Calculated properties

Formula, Space group, System, Theory, Theoretical band gap [eV], observed
iridium (Ir), -, uniaxial [110] strain of -0.8%, HISS, 0.00, "unstrained Ir (fcc, Fm-3m): band gap = 0 eV (a metal, no gap)"
ScOF, F-43m, -, HSE06, 6.65, -
AlCdPt2In2, P-4m2, -, PBEsol, 0.00, -
Li3AgCl4, R3m, +1% biaxial strain in the (0001) plane, DD-PBE0, 6.07, -
Ir2 Mo1 Ta1, "I-4m2, no. 119", -, HSE06, 0.00, -
Cd2 S1 Se1, "P-4m2, no. 115", 1/1 superlattice, HSE06, 1.76, -
Ga1 In2 P1 Sb2, "P3m1, no. 156", -, r2SCAN, 0.00, -
Ba2 Bi1 La1 O6, "R-3, no. 148", -, PBEsol, 2.27, Ba2 Bi1 La1 O6 (C2/m): band gap = 1.6 eV (optical absorption)
As2 In1 P2 Tl3, "C2, no. 5", -, HSE12s+SOC, 0.00, -
Al4 As3 In1 N2, "R3m, no. 160", in the unit cell of InAl4N2P3, PBEsol+D3(BJ), 0.00, -
Br5 Cd1 Cl1 Rb1 Y1, "P1, no. 1", uniaxial [001] strain of -1%, DD-PBE0, 6.14, -
Al2 N5 Sc2 Y1, "R3m, no. 160", (0001)-plane biaxial strain: -1.5%, r2SCAN, 0.52, -
Cl3 I1 Tl4, "Cm, no. 8", -, HSE06, 2.77, -
zinc-blende AlAs, F-43m, -, GW (G0W0@r2SCAN), 2.24, "band gap = 2.17 eV (indirect, approximate)"
Al2 Au2 S3 Se1, "Cm, no. 8", in the unit cell of Au2Ga2SeS3, HSE06, 3.05, -
As3 S1 Sc4, "Cmmm, no. 65", (001)-plane biaxial strain: -2%, PBEsol, 0.00, -
Al3 P2 Sb1, "I-4m2, no. 119", "+2% equibiaxial strain in (001), other strain components zero", PBEsol, 1.01, -
aluminum phosphate (AlPO4), "I-4, no. 82", -, WC, 6.29, AlPO4 (phase not stated): optical gap = 8.1 eV
As2 Ga1 In1, "P3m1, no. 156", -, HSE06, 0.41, "Ga0.5In0.5As (alloy, F-43m): band gap = 0.75 eV"
Bi1 Hg1 O1 S1, "C2, no. 5", -, LDA, 1.62, -
strontium carbonate (SrCO3), "R3m, no. 160", "-2.25% equibiaxial strain in (11-20), other strain components zero", DD-r2SCANH, 8.38, -
Pt2 S3 Se3 Ta1, "P3m1, no. 156", "-2.4% [1-100] uniaxial strain, lateral dimensions fixed", HSE06+D3(BJ), 0.00, -
B2 Ba2 Cd1 O6, "C2/m, no. 12", uniaxial [010] strain of +1%, LDA, 3.42, -
Ba2 Lu1 O5 Y1, "P1, no. 1", -, SCAN+rVV10, 2.76, -